the rubidium iron fluoride Rb2FeF5 in P4/mmm, no. 123 (-1.5% uniaxial deformation along [001]) was studied in DFT (PBEsol), where its magnetic moment per atom equals 0.0 μ_B/atom.
the copper tin oxide CuSnO2 in Imma, no. 74 was studied in r2SCAN+D3(BJ) (remark: not the ground state), where its magnetic moment per atom equals 0.2 μ_B/atom.
Within v2-sregTM, the Sc-Mn-Cu-Ga compound Sc2MnCuGa4 in Amm2, no. 38 is found to have a magnetic moment per atom of 0.3 μ_B/atom.
Within HSE06 hybrid DFT, Co4Ga3Ge in R-3m is found to have a magnetic moment per atom of 0.4 μ_B/atom.
the V-Fe-Pt compound VFe2Pt2 in C2/m, no. 12 (+1% uniaxial deformation along [010]) was studied in r2SCAN meta-GGA (remark: doubtful), where its magnetic moment per atom equals 0.9 μ_B/atom.
Within rev-vdW-DF2, MoMnIrGe in F-43m (remark: doubtful) is found to have a magnetic moment per atom of 0.5 μ_B/atom.
Within HLE17, the Pu-Pt compound PuPt in R-3m, no. 166 (remark: not the ground state) is found to have a magnetic moment per atom of 3.4 μ_B/atom. Measurements on PuPt (Cmcm) find a saturation moment per atom of 0.11 μB (magnetisation).
the strontium manganese rhenium oxide Sr2MnReO6 in Fm-3m, no. 225 (pressure: 4 GPa) was studied in LAK (remark: doubtful), where its magnetic moment per atom equals 0.2 μ_B/atom. In the lab, Sr2MnReO6 (double perovskite, P21/c) at ambient pressure shows a saturation moment per atom of 0.28 μB (4.2 K, at 5 T).
Within DFT-LDA, the Co-Mn compound CoMn in P3m1, no. 156 ((10-10) in-plane biaxial strain of -1.2%) is found to have a magnetic moment per atom of 0.3 μ_B/atom.
V2MnS4Se2 in P3m1 was studied in rMS-RPBEl, where its magnetic moment per atom equals 0.5 μ_B/atom.
Within DFT (PBEsol), InCrBF6 in P1, no. 1 (120° spin-spiral state) is found to have a magnetic moment per atom of 0.0 μ_B/atom.
the cerium ruthenium arsenide CeRu2As2 in I4/mmm, no. 139 ((001) in-plane biaxial strain of +2%) was studied in r2SCAN-L, where its magnetic moment per atom equals 0.2 μ_B/atom. When unstrained CeRu2As2 (I4/mmm) is measured, the saturation moment per atom is 0.234 μB (powder, in a saturating field, along c, 2 K, high-field magnetisation along the easy axis).
Within DFT (PBEsol), the iron indium tin oxide FeIn2SnO6 in R3, no. 146 is found to have a magnetic moment per atom of 0.4 μ_B/atom.
Within DFT (PBEsol), Ru8Co in I4/mmm (on the lattice of Fe8Co) is found to have a magnetic moment per atom of 0.0 μ_B/atom.
Within BLYP, gamma-MnS in P63mc (at 1 GPa) (remark: not the ground state) is found to have a magnetic moment per atom of 2.5 μ_B/atom.
Within DFT (PBEsol), the Fe-Co-Ni compound FeCo2Ni in I4/mmm, no. 139 is found to have a magnetic moment per atom of 1.6 μ_B/atom.
Within HSE06 hybrid DFT, the plutonium silicide PuSi in Pnma, no. 62 is found to have a magnetic moment per atom of 2.9 μ_B/atom. In the lab, it shows a saturation moment per atom of 0.165 μB (saturation magnetisation).
Within DFT-LDA, the Fe-Sn compound FeSn5 in I4/mcm, no. 140 is found to have a magnetic moment per atom of 0.3 μ_B/atom.
the Co-Ni compound CoNi4 in Immm, no. 71 was studied in DFT (PBEsol), where its magnetic moment per atom equals 0.8 μ_B/atom.
Gd2Ni8SiGe in Immm was studied in HSE06 hybrid DFT, where its magnetic moment per atom equals 1.1 μ_B/atom.
the Lu-Ni compound LuNi5 in P6/mmm, no. 191 was studied in SCAN, where its magnetic moment per atom equals 0.3 μ_B/atom.
Within r2SCAN meta-GGA, the Mn-Al compound MnAl in Pm-3m, no. 221 ((110) in-plane biaxial strain of +1%) is found to have a magnetic moment per atom of 1.6 μ_B/atom.
PuRu2 in Fd-3m was studied in optB86b-vdW, where its magnetic moment per atom equals 1.4 μ_B/atom.
Within DFT (PBEsol), BaMoPO6 in P-31c, no. 163 (lattice parameters set to BaMoAsO6 values) is found to have a magnetic moment per atom of 0.1 μ_B/atom.